Calculated properties

β-Cr2N [P-31m], +2% uniaxial strain along [1-100]
functional: PBEsol
cell volume per atom: 9.5 A^3/atom
measured: unstrained Cr2N (P-31m): volume 9.97 Å³/atom (diffraction)

FeIr2Ge [#225]
functional: r²SCAN
remark: doubtful
cell volume per atom: 13.9 A^3/atom

MnAs2O6 [#162], ↑↑ spin arrangement
functional: WC
cell volume per atom: 10.6 A^3/atom

Sc2VPO8 [#119]
functional: HSE06
cell volume per atom: 11.1 A^3/atom

PdAuSi4 [#123]
functional: MS-B86bl
cell volume per atom: 17.0 A^3/atom

ordered PbZn1.5Hg0.5Te3 [#12]
functional: PET-OMAD-S (machine-learned potential)
cell volume per atom: 26.6 A^3/atom

ordered Hf0.5Zr0.5S1.5Te0.5 [#156]
functional: r²SCAN+rVV10
cell volume per atom: 24.5 A^3/atom

PbAg2GeO4 [#23], pressurized to 12 GPa
functional: SCAN
cell volume per atom: 13.3 A^3/atom

PtLi8 [I4/mmm]
functional: PET-OMat-S (machine-learned potential)
cell volume per atom: 17.0 A^3/atom

FeNiAs [P-62m], spins parallel
functional: WC
remark: doubtful
cell volume per atom: 12.4 A^3/atom

BaZnAlGa2 [#44]
functional: r²SCAN+SOC
cell volume per atom: 22.1 A^3/atom

SnZnSe2 [#156], pressurized to 6 GPa
functional: r²SCAN+D3(BJ)
cell volume per atom: 23.9 A^3/atom

GeAs2Te4 [#166], [11-20] axis strained uniaxially by -1%
functional: r²SCAN+rVV10
cell volume per atom: 27.7 A^3/atom

Pd5Zn3 [Cmmm]
functional: r²SCAN
cell volume per atom: 14.3 A^3/atom

NbHf2SiC4 [P3m1]
functional: PBEsol
cell volume per atom: 13.8 A^3/atom

Pt4Zn3Al [#139]
functional: SevenNet-0 (machine-learned potential)
cell volume per atom: 14.8 A^3/atom

MgAu2Ga [#194]
functional: SevenNet-l3i5 (machine-learned potential)
cell volume per atom: 18.9 A^3/atom
measured: volume 17.91 Å³/atom (297 K, diffraction)

ordered RuAs1.5P0.5 [#6], +1.2% (001) biaxial strain
functional: PET-OMAD-S (machine-learned potential)
cell volume per atom: 16.3 A^3/atom

HfAg4Zn [#216]
functional: SOGGA
cell volume per atom: 17.4 A^3/atom

Hf4Ta4MnFe7 [#215]
functional: OFR2
cell volume per atom: 14.4 A^3/atom

NaHgPS4 [I-4]
functional: r²SCAN
cell volume per atom: 26.8 A^3/atom

NbRu3 [I4/mmm], -2.4% uniaxial strain along [001]
functional: LDA
cell volume per atom: 14.1 A^3/atom

TaSi3C4 [#38], pressurized to 3 GPa
functional: GFN1-xTB (tight binding)
cell volume per atom: 11.7 A^3/atom

BaPdSn2 [#63]
functional: OFR2
cell volume per atom: 27.3 A^3/atom

Hf2Co6C [#225], nonmagnetic calculation
functional: PBEsol
cell volume per atom: 11.2 A^3/atom

KIBr6 [#2]
functional: r²SCAN
cell volume per atom: 37.8 A^3/atom

Au5Sn [P2/m]
functional: HSE06
remark: doubtful
cell volume per atom: 18.4 A^3/atom
measured: Au5Sn (R32): volume 17.88 Å³/atom (diffraction)

ordered Hf1.5Zr0.5Ni2GaSb [#5], [001] axis strained uniaxially by -1.2%
functional: r²SCAN
cell volume per atom: 17.6 A^3/atom

UAu2Sn [#166]
functional: MACE-MPA-0 (machine-learned potential)
cell volume per atom: 22.1 A^3/atom
measured: UAu2Sn (Fm-3m): volume 21.10 Å³/atom (diffraction)

Pt3PdSe8 [#166]
functional: r²SCAN+D3(BJ)
cell volume per atom: 22.4 A^3/atom

Co2NiPtAl4 [#25]
functional: HSE06
remark: doubtful
cell volume per atom: 12.5 A^3/atom

Hf3NbCN3 [Amm2], -0.5% biaxial strain in the (001) plane
functional: PBEsol
cell volume per atom: 11.3 A^3/atom